First-principles data

With revPBE, we obtain for an ultrathin sheet of WMo₃O₁₂ a calculated VBM–CBM gap of 0.0 eV.
Calculations on Pt₅SSe₅Te₄ (P3m1) (-1% biaxial strain in the (0001) plane) with PBE+D3(BJ) yield a calculated VBM–CBM gap of 0.0 eV.
Calculations on WMoSe₃Te (P3m1) with LDA yield a calculated VBM–CBM gap of 0.6 eV.
With r²SCAN, we obtain for LiNbO2 (P63/mmc) (at 4.5 GPa) a calculated VBM–CBM gap of 1.9 eV.
Experiment gives Al2O3 (phase not stated) a band gap of 8.85 eV (perpendicular orientation). With LAK, we obtain for aluminum(III) oxide (R3m) a calculated VBM–CBM gap of 5.3 eV.
With HSEsol, we obtain for Ba2TiSnO6 (Amm2) (+0.8% uniaxial strain along [001]) a calculated VBM–CBM gap of 3.7 eV.
With PBE0, we obtain for Li₄HfCO₆ (C2) a calculated VBM–CBM gap of 7.0 eV.
In the lab, Ta2O5 (orthorhombic) at ambient pressure shows a band gap of 4.1 eV. With HSE06@PBE, we obtain for ditantalum pentoxide (Pmm2) (at 5 GPa) a calculated VBM–CBM gap of 4.0 eV.
With HSE06+D3(BJ), we obtain for Cd₃Hg₂S₃Se₂ (R3m) (-1.5% biaxial strain in the (0001) plane, other dimensions held) a calculated VBM–CBM gap of 0.7 eV.
With GGA-PBE, we obtain for Si₅GeN₈ (Pm) (+3% biaxial strain in the (001) plane) a calculated VBM–CBM gap of 3.4 eV.
With LDA, we obtain for Ti₂GaAl (Pmmm) (-1% biaxial strain in the (001) plane) a calculated VBM–CBM gap of 0.0 eV.
Experimentally, In0.5Ga0.5N (alloy, wurtzite, P63mc) has a band gap of 1.75 eV (film, 295 K, optical absorption). With PW91, we obtain for InGaN₂ (P3m1) (+1.5% uniaxial strain along [1-100]) a calculated VBM–CBM gap of 0.3 eV.
Calculations on In₂Ga₃P₂As₃ (Cm) (+1% biaxial strain in the (010) plane) with HSE06@PBE yield a calculated VBM–CBM gap of 1.0 eV.
With PBE0@PBE, we obtain for Cd₂Zn₂S₃Se (P3m1) (-1.5% biaxial strain in the (0001) plane) a calculated VBM–CBM gap of 2.9 eV.
In experiments on unstrained ZnS0.5Te0.5 (alloy), the band gap is 2.36 eV. With GGA-PBE, we obtain for Zn₂STe (P3m1) (+1.12% shear strain between [1-100] and [11-20]) a calculated VBM–CBM gap of 0.3 eV.
Calculations on niobium(V) fluoride (I4/m) with GW (G₀W₀@PBEsol) yield a calculated VBM–CBM gap of 8.1 eV.
With HSE06@PBE, we obtain for HfF₂I₂ (Cmmm) a calculated VBM–CBM gap of 2.7 eV.
Calculations on tetragonal K2SnBr6 (P4/mnc) (+2% uniaxial strain along [100], other dimensions held) with HSE06@PBE yield a calculated VBM–CBM gap of 2.6 eV.
Calculations on Na2GeO3 (Cmc21) with GGA-PBEsol yield a calculated VBM–CBM gap of 3.0 eV.
Calculations on TiPBr (P-6m2) with LDA (VWN) yield a calculated VBM–CBM gap of 0.0 eV.
Calculations on SnGe₂SiO₈ (C2) (+3% biaxial strain in the (100) plane, other dimensions held) with GGA-PBEsol yield a calculated VBM–CBM gap of 2.9 eV.
With r²SCAN, we obtain for TiNi₂Sb (P6₃/mmc) (on the lattice of HfNi2Sb) a calculated VBM–CBM gap of 0.0 eV.
With revPBE, we obtain for ZrTiSiGe (Pm) a calculated VBM–CBM gap of 0.0 eV.
Experimentally, BaAu5 (P6/mmm) has a band gap of 0 eV (a metal, no gap). With rSCAN, we obtain for BaAu₅ (P6/mmm) a calculated VBM–CBM gap of 0.0 eV.
With HSEsol, we obtain for AlInPAs (R3m) a calculated VBM–CBM gap of 1.7 eV.
In experiments on unstrained AlN (2H, P63mc), the band gap is 6.2 eV (300 K). With GW (G₀W₀@PBE), we obtain for layered hexagonal aluminium nitride (-1.2% uniaxial strain along [0001]) a calculated VBM–CBM gap of 4.9 eV.
With GGA-PBEsol, we obtain for an ultrathin sheet of InGaSe₂ (+1.6% uniaxial strain along a shortest lattice vector) a calculated VBM–CBM gap of 1.6 eV.
Calculations on Ge₂O₃H₂ (R-3) with PBE0@PBE yield a calculated VBM–CBM gap of 6.8 eV.
Experimentally, HfTiO4 (orthorhombic, Pbcn) has an optical gap of 3.42 eV (film, annealed, indirect allowed transition, XPS Hf:Ti 0.38:0.62, optical absorption). Calculations on hafnium titanate (P-4m2) (on the lattice of HfSnO4) with GGA-PBE yield a calculated VBM–CBM gap of 2.2 eV.
With MS2, we obtain for CdZnIn₄O₈ (F-43m) a calculated VBM–CBM gap of 1.3 eV.
Calculations on ScGaN₂ (P3m1) (+1.8% shear strain between [11-20] and [0001]) with B3LYP yield a calculated VBM–CBM gap of 4.1 eV.
With optB88-vdW, we obtain for Ta₂Nb₄AsP₅ (Cm) a calculated VBM–CBM gap of 0.0 eV.